DFT results

Within rev-vdW-DF2, In4Ga2Se5S (P3m1) (at 2 GPa) (remark: doubtful: the gap is so narrow that the bands may be inverted) is found to have an average electron effective mass of 0.06 m_0. Within HSE, wurtzite MgS (P6_3mc, no. 186) is found to have a volume per atom of 23 A^3/atom. Experimentally, MgS (Fm-3m) has a volume of 17.61 Å³/atom (diffraction). Within r²SCAN, Li2CdGeTe4 (I-42m, no. 121) is found to have a density ρ of 4.723 g/cm³, a mean nearest-neighbour (NN) spacing of 2.667 Å, a lattice constant a of 6.282 Å, a c lattice constant of 12.64 Å and an average distance from the Li site to its 4 nearest neighbors of 2.721 Å. Within HISS, IrCu4Ag4 (I4/mmm, no. 139) is found to have a theoretical VBM–CBM gap of 0.0 eV.